We ran PET-OMat-S (machine-learned potential) on GaAlB2Sb4 [Pmm2] (under biaxial strain of +1% in the (001) plane) and found that its volume is 24.2 Å³/atom. We ran DFT (r2SCAN) on alpha2-Ti3Ga and found that its volume is 16.2 Å³/atom. Measurements on Ti3Ga (P63/mmc) find a volume of 16.54 Å³/atom (diffraction). When LuPt [Cmcm] is calculated with rev-vdW-DF2, the volume is 20.7 Å³/atom. We ran MACE-MPA-0 (machine-learned potential) on Mo2Pt3Ag3 [Amm2] and found that its volume is 16.4 Å³/atom.